DFT results

1. ScYAl2O6 (P-3m1), -3% biaxial strain parallel to (0001): PET-OMat-S (machine-learned potential) average volume per atom 11.0 Å³/atom
2. InGaO3 (R3c), -3% biaxial strain parallel to (0001): MACE-MPA-0 (machine-learned potential) average volume per atom 11.0 Å³/atom; vs lab value: unstrained InGaO3 (P63/mmc): volume 11.42 Å³/atom (diffraction)
3. CrAlO2Cl2 (Pmm2), +1.5% uniaxial deformation along [010]: LDA+U average volume per atom 14.8 Å³/atom
4. ordered Ga0.25Al0.75Sb (Pmm2): DFT-LDA average volume per atom 27.2 Å³/atom
5. WGeSi (Cmcm), +0.8% uniaxial strain along [100]: SCAN average volume per atom 14.1 Å³/atom
6. AlN (Fm-3m), -0.8% biaxial strain parallel to (111): PET-MAD-S 1.6 (machine-learned potential) average volume per atom 8.1 Å³/atom; vs lab value: unstrained AlN (P63mc): volume 10.43 Å³/atom (diffraction)
7. wurtzite ZnO, +2% uniaxial deformation along [0001]: revPBE+D3(BJ) average volume per atom 12.3 Å³/atom; vs lab value: unstrained ZnO (P63mc): volume 11.90 Å³/atom (298 K, diffraction)
8. AgLi2N (P4/mmm): GGA-PBEsol average volume per atom 15.6 Å³/atom
9. ordered W0.5Mo0.5SSe (Pm), +3% biaxial strain parallel to (001): GFN1-xTB (tight binding) average volume per atom 19.0 Å³/atom
10. CaAgGe (P-62m), +1% biaxial strain parallel to (0001): rSCAN average volume per atom 21.7 Å³/atom
11. ZrS (P4/nmm), +2% biaxial strain parallel to (100): MS2 average volume per atom 18.1 Å³/atom; vs lab value: unstrained ZrS (P4/nmm): volume 19.88 Å³/atom (diffraction)
12. Hf2Zr3In (P-6m2): PET-OMat-S (machine-learned potential) average volume per atom 23.1 Å³/atom
13. GaAlAsSb (Pmm2): GGA-PBE average volume per atom 27.0 Å³/atom
14. Zr4CN3 (Cmmm): PET-MAD-S 1.6 (machine-learned potential) average volume per atom 12.4 Å³/atom
15. ordered CoGe0.25Si0.75 (R3): PET-OMat-S+D3(BJ) (machine-learned potential) average volume per atom 10.9 Å³/atom
16. ZrCuSiAs (P4/nmm): GGA-PBE average volume per atom 16.5 Å³/atom
17. R8 Ge (R-3), +2% biaxial strain in the (0001) plane: PET-OMAD-S (machine-learned potential) average volume per atom 20.9 Å³/atom; vs lab value: unstrained Ge (Fd-3m): volume 22.64 Å³/atom (298 K, diffraction)
18. HfZr2NbO8 (Pmm2): GGA-PBEsol average volume per atom 10.8 Å³/atom
19. antiperovskite Co3GaN: DFT-LDA average volume per atom 9.9 Å³/atom
20. WRuO4 (Cmmm), under 8 GPa pressure: GGA-PBE average volume per atom 10.7 Å³/atom
21. fcc Ir (Fm-3m): DFT-LDA average volume per atom 13.8 Å³/atom; vs lab value: volume 14.15 Å³/atom (diffraction)
22. YSc2GaN4 (P1): PET-OMat-S (machine-learned potential) average volume per atom 12.3 Å³/atom
23. LaGaO3 (C2/m): GGA-PBEsol average volume per atom 14.8 Å³/atom; vs lab value: LaGaO3 (Pnma): volume 11.78 Å³/atom (diffraction)
24. GaAl2Sb3 (I-4m2): GGA-PBE average volume per atom 30.4 Å³/atom